formula; space group; case; theory; remark; result; experiment
monoclinic La₂Sc₄P₂S; Cm; -; HSE; doubtful: it includes the strain energy of another functional's geometry; E_f -1.2 eV per atom; -
tetragonal CrPd₅Cu₂ intermetallic; I4/mmm; -; GGA-PBEsol; not the ground state; compression modulus 188 GPa; -
rhombohedral palladium lead bromide (PdPbBr₆); R-3m; -; BEEF-vdW; -; E_f -0.6 eV per atom; -
monoclinic Li₂CdGeSe₃Te; Cm; -; MACE-MPA-0 (machine-learned potential); -; mean atomic volume 27 Å³ per atom; -
monoclinic Ba₄NiAu intermetallic; C2/m; -; GGA-PBEsol; without LO-TO splitting; maximum zone-center phonon frequency (no LO-TO splitting) 112 cm⁻¹; -
tetragonal Ba₂MgAg₃Sn₄ intermetallic; P-4m2; -; r²SCAN; -; DOS within ~0.2 eV of EF 0.430 states/eV per atom; -
orthorhombic HfSn₂SiO₈; Pmmm; -; r²SCAN; -; electron band mass 0.31 m₀; -
rhombohedral Bi; R-3m; +1.5% uniaxial strain along [11-20]; LDA; -; "total energy per atom referenced to zero strain 1.328 meV/atom; uniaxial normal stress (compression negative) 0.838 GPa"; -
In4PAs3; Amm2; -; B3PW91; -; computed VBM–CBM gap 0.8 eV; -
full-Heusler FeCo₂In; -; -; HSE; -; "C44 90.30 GPa; max. atomic spin moment ms 3.375 μB; ν (Hill average) 0.241; longitudinal sound speed in the polycrystalline material 4.908 km s⁻¹; vt (polycrystal) 2.868 km s⁻¹; Debye characteristic temperature from elastic data 390.0 K"; -
CI3F3Si; C2/m; -; r2SCAN+D3(BJ); -; E_f -1.2 eV per atom; -
trigonal In₂CoAu₃Sn₃ intermetallic; P3m1; -; PBEsol+DMFT; not the ground state; "largest local d moment surviving at long times in the paramagnet 1.786 μB; max. instantaneous d moment 1.911 μB"; -
tetragonal MgAu₂SiSe₄; I-42m; -; HSE; -; mean atomic volume 25 Å³ per atom; -
BaF2; P63/mmc; -; HSE; -; "strong-absorption onset (α = 10 μm⁻¹) 8.945 eV; reflectivity at 589 nm 5.070 %; n(589 nm) 1.581; imaginary refractive index (589 nm) 0.000; n(193 nm) 1.693; imaginary refractive index (193 nm) 0.000"; BaF2 (Fm-3m): refractive index 1.49 (at 325 nm)
Sc2MnPt9; I4/mmm; -; r²SCAN; not the ground state; mean atomic volume 16 Å³ per atom; -
monoclinic POF; P2₁; -; QSGW; -; computed VBM–CBM gap 7.9 eV; -
hexagonal MnCo₃ intermetallic; P6₃/mmc; +1% biaxial strain in the (0001) plane; r²SCAN; -; "DOS within ~0.2 eV of EF 0.919 states/eV per atom; spin polarization ratio near the Fermi energy -68.89 %; max. atomic spin moment ms 3.517 μB"; unstrained Co0.75Mn0.25 (alloy, Fm-3m): ordered moment 0.6 μB (for Co, average moment)
GaAlPAs; Pmm2; -; GGA-PBEsol; -; median photon energy of the optical transitions 4.184 eV; -
rhombohedral LaH₂Br; R-3m; on the lattice of LaH2I; DD-r2SCANH; -; computed VBM–CBM gap 4.0 eV; -
monoclinic palladium niobium sulfide (PdNb₂S₆); C2/m; at 0.5 GPa; r2SCAN+D3(BJ); -; "unit cell dimension a 11.69 Å; cell length b 3.270 Å; lattice parameter c 9.894 Å; ρ 4.700 g/cm^3; mean nearest-neighbor separation 2.397 Å; shortest S–X distance (X in the first shell) 2.325 Å"; -
tetragonal Cu₄Cl₂IBr; I-4; -; GFN1-xTB (tight binding); without LO-TO splitting; maximum zone-center phonon frequency (no LO-TO splitting) 238 cm⁻¹; -
monoclinic InAg₂Sn₄ intermetallic; C2/m; -; HSE; -; DOS within ~0.2 eV of EF 0.411 states/eV per atom; -
tetragonal ScZr₄TiSn₄ intermetallic; P4/m; -; HISS+SOC; -; DOS within ~0.2 eV of EF 0.594 states/eV per atom; -
monoclinic Hg₆S₃SeTe₂; Cm; -; GGA-PBEsol; -; "ρ 7.827 g/cm^3; mean nearest-neighbor separation 2.594 Å; unit cell dimension a 16.01 Å; cell length b 4.344 Å; lattice parameter c 10.38 Å; interaxial angle β in the conventional cell 106.1 deg"; -